CdMn<sub>2</sub>ZnTe<sub>4</sub> (cadmium manganese zinc telluride) (Pm) was studied in DFT (PBE), where its V/N equals 32 A^3/atom.
Ta<sub>4</sub>AlC<sub>3</sub> MAX phase (biaxial ε<sub>∥</sub> = +1.2%, (0001) plane) was studied in CHGNet 0.3.0 (machine-learned potential), where its V/N equals 13 A^3/atom. Experimentally, unstrained Ta4AlC3 (P63/mmc) has a volume of 12.64 Å³/atom (293 K, diffraction).
VNiF (vanadium nickel fluoride) (R3m) (biaxial ε<sub>∥</sub> = -0.75%, (0001) plane) was studied in DFT (PBEsol), where its V/N equals 11 A^3/atom.
Within DFT (PBE), Zn<sub>3</sub>Si<sub>2</sub>GeN<sub>6</sub> (P31m) is found to have a V/N of 11 A^3/atom.